Computed values

[PBEsol] RuMo2Al [Ama2]: B_0 = 245 GPa
[CHGNet 0.3.0 (machine-learned potential)] ZrFe5 [F-43m], at 5 GPa (remark: without LO-TO splitting): maximum zone-center phonon frequency (no LO-TO splitting) = 286 cm^-1
[PBEsol] Cs₄OBrI [#107] (remark: without LO-TO splitting): maximum zone-center phonon frequency (no LO-TO splitting) = 206 cm^-1
[LDA] zirconium monotelluride [#129], +2.4% (001) biaxial strain: average volume per atom = 23.7 A^3/atom; vs experiment: unstrained ZrTe (P-6m2): volume 23.68 Å³/atom (diffraction)
[LAK] HfZr₂GeC₄ [#156] (remark: doubtful: it includes the strain energy of another functional's geometry): heat of formation = -0.15 eV atom⁻¹
[r2SCAN] PtCu2Al2 [Cm]: average distance from the Pt site to its 12 nearest neighbors = 2.673 angstrom
[HSE06] MoPdZn₂ [#123], at the lattice parameters of NbPdZn₂: calculated electronic band gap = 0.00 eV
[optB88-vdW] Sr₃SeTe₂ [#71]: average volume per atom = 35.3 A^3/atom
[PET-OMat-S (machine-learned potential)] ScAgTe₂ [#156]: average volume per atom = 29.7 A^3/atom
[r2SCAN] zinc hexafluorostannate [#149]: average volume per atom = 12.7 A^3/atom; vs experiment: ZnSnF6 (R-3): volume 13.55 Å³/atom (diffraction)
[PBEsol] ilmenite-type zinc metagermanate, -1.2% (0001) biaxial strain: average volume per atom = 9.8 A^3/atom
[r2SCAN] Hf₃Si₂ [#127], +1% biaxial strain parallel to (001), zero out-of-plane strain (remark: without LO-TO splitting): maximum zone-center phonon frequency (no LO-TO splitting) = 399 cm^-1
[r2SCAN] Ba₂CoSbO₆ [#225] (remark: not the ground state; doubtful: the run may have ended in a false, metastable or unconverged electronic or spin state): calculated electronic band gap = 0.00 eV
[r2SCAN] InGaAsP [#115], +1.5% [001] uniaxial strain: calculated electronic band gap = 0.76 eV
[PET-MAD-S 1.6 (machine-learned potential)] HgInPTe [R3m], -1.5% biaxial strain in the (10-10) plane: ΔE vs. the undeformed cell = 3.738 meV per atom, mean in-plane stress (negative in compression) = -1.376 GPa
[LDA] Be4Se3O [P-43m], +1% uniaxial strain along [110] (remark: without LO-TO splitting): maximum zone-center phonon frequency (no LO-TO splitting) = 657 cm^-1
[HSEsol] Fe2Ni3Au [P4/mmm], on the lattice of Fe2Ni3Cu: near-Fermi-level density of states (DOS, window half-width ≈ 0.2 eV) = 0.363 states/eV per atom, spin polarization ratio near the Fermi energy = -44.01 %, maximum atom-resolved spin moment = 3.295 μ_B
[r2SCAN+SOC] cesium silver bismuth chloride double perovskite [#225]: average volume per atom = 31.6 A^3/atom; vs experiment: volume 31.43 Å³/atom (293 K, diffraction)
[PBEsol] InGaAlBAs₄ [#82]: lowest optical phonon frequency at Γ (imaginary shown as negative) = 80.65 cm^-1
[r2SCAN] SrCa₂P₂ [#164]: calculated electronic band gap = 1.98 eV
[PBEsol] Ba2MgS2Cl2 [I4/mmm]: Debye temperature (elastic) = 248.5 K
[PET-OMat-S (machine-learned potential)] NaLi₂Bi [#160]: heat of formation = -0.42 eV atom⁻¹
[r2SCAN] beryllium peroxide [#205], -1% (001) biaxial strain: calculated minimum direct band gap = 5.112 eV
[LDA] InAlSe₂ [#140]: average volume per atom = 23.8 A^3/atom